[rSCAN] ZrS2 (P6_3mc), biaxial ε∥ = -3%, (0001) plane: calculated direct band gap = 1.962 eV
[PBE0+SOC] ScAuO2 (P63/mmc): calculated direct band gap = 3.403 eV
[GW (G0W0 from HSE06)] ordered Ga0.25Al0.75N (Amm2), under uniaxial strain of +2% in the [100] direction, other dimensions fixed: calculated direct band gap = 4.892 eV [expt.: Ga0.25Al0.75N (alloy, P63mc): band gap = 5.2 eV (film, doped, 295 K, photoluminescence)]
[HISS+SOC] La2SrS2F4 (I4/mmm), biaxial ε∥ = -1%, (001) plane: calculated direct band gap = 2.991 eV, elastic strain energy = 1.862 meV/atom, half-trace of the in-plane stress tensor (compression negative) = -1.680 GPa
[optB88-vdW] ordered ZnIn1.5Ga0.5O4 (R-3m): calculated direct band gap = 1.550 eV
[HSE06] ordered Mg0.5Cd0.25Zn0.25S (R3m): calculated direct band gap = 2.333 eV
[LDA] SnTe (R3m) (remark: doubtful: the gap is so narrow that the bands may be crossed or inverted): calculated direct band gap = 0.062 eV [expt.: SnTe (NaCl type, Fm-3m): band gap = 0.18 eV (at L)]
[HSE06] GaIn5P5As (Pmm2): calculated direct band gap = 1.224 eV